Zn3Pd13 [No. 38] by r²SCAN => mean atomic volume 15 A^3/atom
Al3Cu7Ca2 [No. 10] by r²SCAN => mean atomic volume 16 A^3/atom
Sn4SbSe7 [No. 164] by r2SCAN+rVV10 => mean atomic volume 26 A^3/atom
BaGaF5 [P212121] by r²SCAN => mean atomic volume 14 A^3/atom [experiment: volume = 14.02 Å³/atom (diffraction)]
rocksalt NdSe [No. 225] by r2SCAN+rVV10 => mean atomic volume 26 A^3/atom [experiment: volume = 24.25 Å³/atom (diffraction)]
Au2GeO3 [P212121] by HSE06 => mean atomic volume 16 A^3/atom
AsPO5 [No. 19] by r2SCAN+rVV10 => mean atomic volume 11 A^3/atom [experiment: volume = 11.14 Å³/atom (diffraction)]
Bi2Ba2CsO7 [No. 139] by r²SCAN => mean atomic volume 17 A^3/atom
Ni7Co4Fe [No. 123] by r²SCAN => mean atomic volume 11 A^3/atom
Ag2CdSiS4 [Pmn21] by r²SCAN => mean atomic volume 22 A^3/atom
cubic BiAuCa by r2SCAN+rVV10 => mean atomic volume 27 A^3/atom [experiment: volume = 26.80 Å³/atom (diffraction)]
TlNb6Se8 [P-3] by r²SCAN => mean atomic volume 21 A^3/atom
Ti2ScN2 [No. 166] by r²SCAN => mean atomic volume 12 A^3/atom
Ba2Si3O8 [No. 14] by r2SCAN0 => mean atomic volume 16 A^3/atom [experiment: volume = 15.64 Å³/atom (diffraction)]
Ta3HfC2 [No. 164] by r²SCAN => mean atomic volume 14 A^3/atom
ordered Ga1.5Al0.5O3 [No. 148] by r²SCAN => mean atomic volume 9 A^3/atom